A (0001) film of Sb (about 15 Å thick, with Ge for the outermost Sb) was studied in DFT (PBEsol), where its N(E) within ~0.2 eV of E_F equals 0.537 states/eV per atom.
Within DFT (r2SCAN), a (100) film of Y2Ni2Ge (about 8 Å thick (on the ordered crystal's own axes)) is found to have a N(E) within ~0.2 eV of E_F of 0.670 states/eV per atom.
Within DFT (PBE), the (010) surface of Ta2Mo3 [Fmmm] (6.9 Å film) is found to have a N(E) within ~0.2 eV of E_F of 1.024 states/eV per atom.
Within DFT (PBE), the (10-10) face of hexagonal TaW2N3 [P-62m] (4.3 Å thick film) (remark: doubtful) is found to have a N(E) within ~0.2 eV of E_F of 0.863 states/eV per atom.
The (11-20) face of hexagonal AlB2 (aluminium diboride) [P6/mmm] (4.5 Å thick film) was studied in DFT (PBEsol), where its N(E) within ~0.2 eV of E_F equals 0.320 states/eV per atom.
tetragonal RuCuAl4 [I422] was studied in vdW-DF-C09, where its N(E) within ~0.2 eV of E_F equals 0.493 states/eV per atom.
Within DFT (PBEsol), the (010) surface of ZrTiSi4 [P21/m] (5.4 Å film) is found to have a N(E) within ~0.2 eV of E_F of 0.532 states/eV per atom.
The (11-20) surface of NiFe [R-3m] (6.2 Å film) was studied in DFT (PBE), where its N(E) within ~0.2 eV of E_F equals 1.020 states/eV per atom, its degree of spin polarisation around E_F equals -64.08 % and its largest atomic spin magnetic moment equals 3.062 μB.
Within DFT (PBEsol), the (010) face of orthorhombic RuGeO4 [Cmmm] (12.7 Å thick film) is found to have a N(E) within ~0.2 eV of E_F of 0.528 states/eV per atom.
The (11-20) face of theta-tantalum(III) nitride (13.2 Å thick film) was studied in WC, where its N(E) within ~0.2 eV of E_F equals 0.373 states/eV per atom.
Within DFT (LDA), the (100) surface of NbCrN [P4/nmm] (6.0 Å film) is found to have a N(E) within ~0.2 eV of E_F of 0.832 states/eV per atom.
Within DFT (LDA), the (001) surface of NiS [Fm-3m] (14.0 Å film) is found to have a N(E) within ~0.2 eV of E_F of 0.785 states/eV per atom.
A sheet of La2PI2 [P-3m1] (3 layers) was studied in PBE+D3(BJ), where its N(E) within ~0.2 eV of E_F equals 0.366 states/eV per atom.
trigonal InGaSbAs [P3m1] was studied in DFT (PBEsol), where its N(E) within ~0.2 eV of E_F equals 0.110 states/eV per atom.
The (100) face of orthorhombic TiNbO4 [Cmmm] (6.7 Å thick film) was studied in DFT (PBE), where its N(E) within ~0.2 eV of E_F equals 0.486 states/eV per atom.
Within DFT (PBE), the (110) surface of Ni2AlSb [Pmm2] (7.2 Å film) is found to have a N(E) within ~0.2 eV of E_F of 0.491 states/eV per atom.
Within rev-vdW-DF2, the (11-20) surface of TaWN2 [P-6m2] (7.2 Å film) is found to have a N(E) within ~0.2 eV of E_F of 0.426 states/eV per atom.
A (111)-oriented film of Ir (iridium) (thickness ~11 Å, Ru replacing the outermost Ir atoms) was studied in PW91, where its N(E) within ~0.2 eV of E_F equals 1.156 states/eV per atom.
orthorhombic Si3CGe2 [Imm2] was studied in DFT (PBEsol), where its N(E) within ~0.2 eV of E_F equals 0.086 states/eV per atom.
Within RPBE, Co [Fm-3m] is found to have a N(E) within ~0.2 eV of E_F of 1.144 states/eV per atom, a Fermi velocity averaged over the Fermi surface of 3.778 10⁵ m/s, a degree of spin polarisation around E_F of -74.44 % and a largest atomic spin magnetic moment of 1.630 μB. As measured, Co (cubic close-packed (fcc), nanocrystalline, Fm-3m) has an ordered moment of 1.8 μB (film, 21.6 nm, for Co, 300 K, SQUID magnetometry).
The (110) face of tetragonal AlCu [P4/mmm] (11.8 Å thick film) was studied in DFT (LDA), where its N(E) within ~0.2 eV of E_F equals 0.352 states/eV per atom.
A (0001) film of Mn3Sn (about 8 Å thick) was studied in DFT (PBE), where its N(E) within ~0.2 eV of E_F equals 1.058 states/eV per atom, its degree of spin polarisation around E_F equals -3.92 % and its largest atomic spin magnetic moment equals 2.643 μB.
The (010) face of orthorhombic WCrGe2Si2 [Amm2] (9.1 Å thick film) was studied in vdW-DF-C09 (remark: doubtful), where its N(E) within ~0.2 eV of E_F equals 0.781 states/eV per atom.
hexagonal ScAl2P3 [P-6m2] was studied in DFT (PBE), where its N(E) within ~0.2 eV of E_F equals 0.187 states/eV per atom.